r²SCAN gives TiO2 (space group P42/nmc) an E_f of -3.17 eV per atom. As measured, TiO2 (phase not stated) has a formation enthalpy of -944.7 kJ/mol, or -3.264 eV/atom (298 K).
r²SCAN gives NiSi (space group C2/m) a magnetic moment of 0.00 μB/atom.
r²SCAN predicts that Fe3BeSi2 (space group P-3m1) has a bulk modulus of 230 GPa.
r²SCAN predicts that H-phase Ti2CS has an atomic volume of 12.5 Å³ per atom. In experiments on it, the volume is 12.49 Å³/atom (diffraction).
r²SCAN gives SrScCoRuAg (space group P3m1) (remark: the magnetic order is undecided) a largest local moment of 1.69 μ_B, a saturation magnetisation μ_0M_s of 0.13 T, an absolute DOS spin polarization at EF of 29 % and a min(E_non-FM) − EFM of 1 meV per magnetic atom.
r²SCAN gives Mg4Sc3Ti5S16 (space group R-3m) a bulk modulus of 79 GPa.
r2SCAN+rVV10 predicts that (O2)2Al4(F2)F14 (space group P-1) has an atomic volume of 11.2 Å³ per atom.
r²SCAN predicts that Ta2ON2 (space group Pmn2_1) has an E_f of -1.81 eV per atom.
r2SCAN+rVV10 gives ScWP2 (space group P6_3mc) an atomic volume of 16.4 Å³ per atom.
r²SCAN predicts that ZrRuB2 (space group Pnma) has a theoretical bandgap energy of 0.00 eV.
r²SCAN gives Ba3ZrO5 (space group P2/c) an atomic volume of 18.1 Å³ per atom.
r²SCAN gives ZnGeF4 (space group P2_1/c) an atomic volume of 14.0 Å³ per atom.